DFT results

With PBE+D3(BJ), we obtain for InBN2 (space group P-4m2) (+1.5% uniaxial strain along [110]) a volume of 10 Å³/atom.

Calculations on PbFe₄Ge₆ (space group I4̄2m, No. 121) with GGA-PBE yield a volume of 16 Å³/atom.

With revPBE+D3(BJ), we obtain for Zn₄SSeTe₂ (space group Pm, No. 6) a volume of 24 Å³/atom.

Calculations on klockmannite CuSe (-1% uniaxial strain along [0001]) with GGA-PBEsol yield a volume of 19 Å³/atom. Experiment gives unstrained CuSe (P63/mmc) a volume of 19.31 Å³/atom (diffraction).

Calculations on NiBe (space group Pm3̄m, No. 221) with LAK yield a volume of 9 Å³/atom.

Calculations on β′-AgCd with PW91 yield a volume of 19 Å³/atom. When it is measured, the volume is 18.46 Å³/atom (diffraction).

Calculations on fluorite-type Ga₂Pt with rSCAN yield a volume of 17 Å³/atom. Experimentally, Ga2Pt (Fm-3m) has a volume of 17.21 Å³/atom (diffraction).

With GGA-PBE, we obtain for Mo4Cr4CN7 (space group P3m1) (+1% biaxial strain in the (0001) plane) (remark: doubtful) a volume of 9 Å³/atom.

With r2SCAN+rVV10, we obtain for SnPbCl₄ (space group P4/nmm, No. 129) a volume of 26 Å³/atom.

Calculations on W2Mo (space group Fmmm) (+3% uniaxial strain along [100]) with GGA-PBE yield a volume of 16 Å³/atom.

With GGA-PBE, we obtain for SnMgSc₂O₆ (space group P6̄m2, No. 187) a volume of 12 Å³/atom.

Calculations on PdK₂Cl₄ (space group P4/mmm, No. 123) (+3.6% biaxial strain in the (100) plane) with PET-OMAD-S (machine-learned potential) yield a volume of 30 Å³/atom. Experimentally, unstrained PdK2Cl4 (P4/mmm) has a volume of 28.77 Å³/atom (diffraction).

With GFN1-xTB (tight binding), we obtain for Ga4PN3 (space group P-43m) a volume of 15 Å³/atom.

Calculations on Zn2SSe (space group P3m1) (-0.5% uniaxial strain along [0001]) with MACE-MPA-0 (machine-learned potential) yield a volume of 22 Å³/atom.

With DFT-LDA, we obtain for AgLi₄Cl₅ (space group R3̄m, No. 166) (+1% uniaxial strain along [11-20]) a volume of 16 Å³/atom.

With GGA-PBE, we obtain for HgMgS₂ (space group R3m, No. 160) a volume of 25 Å³/atom.

With GFN1-xTB (tight binding), we obtain for 14H-SiC (space group P3m1) a volume of 11 Å³/atom. When SiC (P3m1) is measured, the volume is 10.35 Å³/atom (diffraction).

Calculations on willemite-II Si₃N₄ (space group I4̄3d, No. 220) (-1.5% biaxial strain in the (111) plane) with GGA-PBE yield a volume of 10 Å³/atom. Measurements on unstrained Si3N4 (P63/m) find a volume of 10.39 Å³/atom (150 K, diffraction).

Calculations on Co₃Ir₃W₂ (space group Amm2, No. 38) with PET-OMat-S (machine-learned potential) yield a volume of 13 Å³/atom.

With PBE+D3(BJ), we obtain for ReSTe (space group P6₃mc, No. 186) a volume of 20 Å³/atom. As measured, ReSTe (F-43m) has a volume of 21.11 Å³/atom (296 K, diffraction).

With GGA-PBEsol, we obtain for Pb3SnTi2O9 (space group Cmmm) a volume of 13 Å³/atom.

Calculations on Sn₂Rh₃Mn₃ (space group P4mm, No. 99) with GGA-PBEsol yield a volume of 15 Å³/atom.

With PET-MAD-S 1.6 (machine-learned potential), we obtain for WPb₂O₅ (space group C2/m, No. 12) a volume of 18 Å³/atom.

Calculations on AgMo (space group P4/mmm, No. 123) (+1.2% biaxial strain in the (001) plane) with AM05 yield a volume of 16 Å³/atom.

Calculations on Cu₂SbI (space group P3m1, No. 156) with PBE+D4 yield a volume of 26 Å³/atom.

With PBEsol+D3(BJ), we obtain for ZnMg₂O₃ (space group P3̄m1, No. 164) a volume of 9 Å³/atom.

With GGA-PBEsol, we obtain for Zn₃P₂ (space group Ia3̄, No. 206) (at 10 GPa) a volume of 16 Å³/atom. Experiment gives Zn3P2 (P42/nmc) at ambient pressure a volume of 18.59 Å³/atom (diffraction).

Calculations on WLi₄O₄ (space group I4/m, No. 87) with PET-OMat-S (machine-learned potential) yield a volume of 11 Å³/atom.

Calculations on AlCu₃Ag₄ (space group Pmm2, No. 25) (+2% biaxial strain in the (100) plane) with r²SCAN yield a volume of 15 Å³/atom.

With GGA-PBEsol, we obtain for Cu₂La₂PbO₆ (space group I4/mmm, No. 139) a volume of 13 Å³/atom.

Calculations on SiRu (space group R3̄m, No. 166) with SevenNet-0 (machine-learned potential) yield a volume of 14 Å³/atom.

With PET-OMat-S (machine-learned potential), we obtain for HgTm (space group Pm3̄m, No. 221) a volume of 25 Å³/atom. Measurements on it find a volume of 23.96 Å³/atom (diffraction).